Computed values

Experiment gives SnF4 (I4/mmm) a = 4.048, c = 7.93 Å (SnF4 type). When SnF4 (No. 139) is calculated with r²SCAN, the lattice constant a is 4.077 Å and the lattice constant c is 7.867 Å.
When Fe2O3 (R-3c) is measured, a = 5.036, c = 13.749 Å (hematite (alpha, corundum structure)). We ran B3LYP on α-Fe2O3 and found that its lattice constant a is 5.061 Å and its lattice constant c is 13.902 Å.
In the lab, Co2MnSi (Fm-3m) shows a = 5.654 Å (bulk). When Heusler Co2MnSi (Fm-3m) is calculated with PBEsol, the lattice constant a is 5.562 Å.
Experimentally, TmPO4 (I41/amd) has a = 6.829, c = 5.98 Å (diffraction). When xenotime TmPO4 is calculated with LDA, the lattice constant a is 6.718 Å and the lattice constant c is 5.886 Å.
Experimentally, Mg3(PO4)2 (P21/c) has a = 7.604, b = 8.239, c = 5.079 Å (farringtonite, Mg3(PO4)2-I, 298 K, P21/n setting, powder XRD, on the paper's own axes). We ran revPBE on farringtonite Mg3(PO4)2 (P21/c) and found that its lattice constant a is 5.152 Å, its lattice constant b is 8.449 Å, its lattice constant c is 9.041 Å and its cell angle β is 120.06 degrees.
Experiment gives WTe2 (Pmn21) a = 3.496, b = 6.282, c = 14.073 Å (orthorhombic Td, earlier experimental lattice parameter, on the paper's own axes). When orthorhombic WTe2 is calculated with r²SCAN-L, the lattice constant a is 3.529 Å, the lattice constant b is 6.314 Å and the lattice constant c is 15.083 Å.
Experimentally, Pt3Co (Pm-3m) has a = 3.84 Å (L1_2). When L12 Pt3Co is calculated with vdW-DF3-opt2, the lattice constant a is 3.859 Å.
Experimentally, VAlTe2O8 (P21/c) has a = 7.935 Å (298 K, X-ray diffraction, on the paper's own axes). We ran PBE+D3 on VAlTe2O8 (No. 14) and found that its lattice constant a is 7.919 Å, its lattice constant b is 4.837 Å, its lattice constant c is 17.635 Å and its cell angle β is 113.16 degrees.
As measured, NiSO4·H2O (C2/c) has a = 6.829, b = 7.605, c = 7.463 Å (monoclinic kieserite type (alpha), single crystal, 293 K, C2/c setting, single-crystal XRD, on the paper's own axes). When dwornikite (NiSO4·H2O) is calculated with revPBE, the lattice constant a is 6.850 Å, the lattice constant b is 7.932 Å, the lattice constant c is 7.618 Å and the cell angle β is 115.50 degrees.
When jamesonite FePb4Sb6S14 is calculated with r²SCAN+rVV10, the lattice constant a is 4.045 Å, the lattice constant b is 19.165 Å, the lattice constant c is 15.622 Å and the cell angle β is 91.82 degrees.
Measurements on TiCl2 (P-3m1) find a = 3.561, c = 5.875 Å. We ran BEEF-vdW on CdI2-type TiCl2 and found that its lattice constant a is 3.632 Å and its lattice constant c is 6.219 Å.
As measured, ZnSiAs2 (I-42d) has a = 5.606, c = 10.886 Å (chalcopyrite, 298 K). When chalcopyrite ZnSiAs2 is calculated with HSE06+D3, the lattice constant a is 5.554 Å and the lattice constant c is 10.785 Å.
Experimentally, Si2ON2 (Cmc21) has a = 8.871, b = 5.491, c = 4.85 Å (diffraction, on the paper's own axes). We ran vdW-DF2 on Si2ON2 (Cmc21) and found that its lattice constant a is 8.992 Å, its lattice constant b is 5.564 Å and its lattice constant c is 4.930 Å.
As measured, CdTm2S4 (Fd-3m) has a = 11.085 Å (experimental value from ICSD). We ran B3LYP on spinel CdTm2S4 and found that its lattice constant a is 11.259 Å.
When HfB2O5 (P21/c) is measured, a = 4.384, b = 6.905, c = 8.973 Å (X-ray diffraction, on the paper's own axes). When HfB2O5 (No. 14) is calculated with RPBE, the lattice constant a is 4.461 Å, the lattice constant b is 7.010 Å, the lattice constant c is 9.108 Å and the cell angle β is 90.52 degrees.
Experiment gives NaSb (P21/c) a = 6.8, b = 6.34, c = 12.48 Å (experimental cell quoted from Crystal Structures 1, on the paper's own axes). We ran LDA on NaSb (No. 14) and found that its lattice constant a is 6.605 Å, its lattice constant b is 6.209 Å, its lattice constant c is 12.152 Å and its cell angle β is 117.47 degrees.
In experiments on RhSi (P21/c), a = 4.588, b = 4.568, c = 5.535 Å (on the paper's own axes). We ran RPBE on RhSi (No. 14) and found that its lattice constant a is 4.631 Å, its lattice constant b is 4.616 Å, its lattice constant c is 5.645 Å and its cell angle β is 115.14 degrees.
Experimentally, Ir2Y (Fd-3m) has a = 7.524 Å (C15 Cu2Mg type). When cubic Laves phase Ir2Y is calculated with PBEsol, the lattice constant a is 7.492 Å.
Experimentally, ZnCs2Ge3Te8 (P212121) has a = 8.134, b = 13.114, c = 18.826 Å (293 K, diffraction, on the paper's own axes). We ran AM05 on ZnCs2Ge3Te8 (No. 19) and found that its lattice constant a is 8.201 Å, its lattice constant b is 13.966 Å and its lattice constant c is 18.726 Å.
Experiment gives In4Ba5Te4S7 (Imm2) a = 4.376, b = 39.11, c = 7.345 Å (293 K, diffraction, on the paper's own axes). We ran revPBE on In4Ba5Te4S7 (No. 44) and found that its lattice constant a is 4.463 Å, its lattice constant b is 40.403 Å and its lattice constant c is 7.571 Å.
When ThO2 (Fm-3m) is measured, a = 5.586 Å (fluorite type). We ran MS2 on ThO2 (No. 225) and found that its lattice constant a is 5.570 Å.
Measurements on LiBO2 (P21/c) find a = 5.853, b = 4.346 Å (monoclinic, infinite BO2 chains, single crystal, P2_1/c setting, single-crystal XRD, on the paper's own axes). When alpha-LiBO2 is calculated with PBEsol, the lattice constant a is 5.793 Å, the lattice constant b is 4.362 Å, the lattice constant c is 6.470 Å and the cell angle β is 113.53 degrees.
Experiment gives Cr2MnS4 (Fd-3m) a = 10.129 Å (spinel). We ran r²SCANh on spinel Cr2MnS4 (No. 227) and found that its lattice constant a is 10.142 Å.
In experiments on TlAgTe2 (I-4m2), a = 3.92, c = 15.22 Å (298 K). We ran vdW-DF3-opt2 on TlAgTe2 (I-4m2) and found that its lattice constant a is 3.503 Å and its lattice constant c is 18.947 Å.